Calculated properties

PBEsol gives a (0 1 0)-oriented InAlN2 surface in Pmc2_1 (film thickness 17.3 Å) an electron affinity of 4.23 eV.
LDA (VWN) predicts that MoPI in P6_3mc has a calculated band gap of 0.00 eV.
MS2 gives Ag2TiWO6 in R3 a formation energy of -1.72 eV per atom.
r2SCAN+rVV10 gives a thin (10-11)-oriented layer of trinickel disulphide (around 12 angstroms thick, outermost nickel swapped out for gallium) a density of states within about 0.2 eV of the Fermi level of 0.451 states/eV per atom.
PBE+D3(BJ) predicts that a neutral tantalum vacancy (V_Ta) (site 2 of 2) in Ta3NbS8 in C2/m (simulation box of 24 atoms) (remark: doubtful: the average over energy may be far from the value at the Fermi level itself, and can even change the other way) has a density of states within about 0.4 eV of the Fermi level of 0.422 states/eV per atom.
PBE predicts that a (0 0 1)-oriented CrMnAlSb surface in P2_1 (film thickness 5.0 Å) has a work function of 4.15 eV.
MACE-MPA-0 (machine-learned potential) gives a (0 1 0)-oriented Ba3Cd2As4 surface in C2/m (film thickness 4.7 Å) a surface energy of 0.56 J/m².
LDA predicts that a silicon substitutional on aluminum (Si_Al) in thallium tetrafluoroaluminate in I4/mcm (substitution level 1/4) (remark: doubtful) has a net spin moment of the cell of 0.001 μB and a largest spin moment on one atom of 0.000 μB.
LDA gives a (1 0 0)-oriented Co3NiCu2 surface in C2/m (film thickness 6.2 Å) a surface energy of 2.74 J/m².
PET-OMAD-S (machine-learned potential) predicts that a (0 0 1)-oriented YGe3 surface in Cmcm (film thickness 9.7 Å) has a surface energy of 1.09 J/m².
PBE predicts that an arsenic substitutional on germanium (As_Ge) in CdCuGe in Ima2 (substitution level 1/8) has a density of states within about 0.4 eV of the Fermi level of 0.341 states/eV per atom.
LAK predicts that a (10-10)-oriented wurtzite magnesium monoxide surface in P6_3mc (film thickness 14.3 Å) has an ionization energy of 5.73 eV. Measurements on MgO (Fm-3m) find an ionisation energy of 6.7 eV (MIES).
HSE06 gives a (1 0 0)-oriented matlockite PbFCl surface (film thickness 4.1 Å) a calculated band gap of 4.82 eV. Experiment gives bulk PbFCl (P4/nmm) a band gap of 5.2 eV (single crystal, reflection spectroscopy).
PBEsol predicts that gold in Fm-3m has a volume of 17.0 Å³ per atom. When it is measured, the volume is 16.88 Å³/atom (293 K, diffraction).
HSE06@PBE gives GaAlSb2 in R3m a calculated band gap of 1.02 eV.
SevenNet-0 (machine-learned potential) predicts that Cu2AlInSn2O8 in C2/m has a shear modulus (Hill average) of 24.84 GPa, a Young's modulus (Hill average) of 69.98 GPa, a highest zone-centre vibration of the computed cell of 572.9 cm⁻¹ and an energy of mixing from CuInSnO4 and CuAlSnO4 in the Imma structure of 9.608 meV/atom.
PET-MAD-S 1.6 (machine-learned potential) predicts that GeSnC2 in R3m has a formation energy of 0.71 eV per atom.
PW91 gives a thin (001)-oriented layer of tellurium(IV) oxide (around 9 angstroms thick, outermost tellurium swapped out for selenium) a calculated band gap of 2.38 eV.
HSE06@PBE gives the (11-20) surface of KCaCO3F in P-6m2 (5.2 Å film) an electron affinity of 1.46 eV.
PBEsol gives the (001) surface of Hf2Au in I4/mmm (11.5 Å film) a work function of 4.12 eV.
LDA predicts that LaSi2NbO8 in I-4m2 (remark: doubtful) has an electron effective mass of 3.59 electron masses.
revPBE gives a ruthenium substitutional on titanium (Ru_Ti) in a sheet of titanium(III) bromide (substitution level 1/8) a net spin moment of the cell of 5.999 μB and a largest spin moment on one atom of 0.795 μB.
PBEsol gives a (11-20)-oriented Pb2SeTe surface in R-3m (film thickness 4.4 Å) an electron affinity of 3.52 eV.
PBE predicts that a (1 1 0)-oriented LiPd2Sb surface in Fm-3m (film thickness 11.3 Å) has a density of states within about 0.2 eV of the Fermi level of 0.424 states/eV per atom.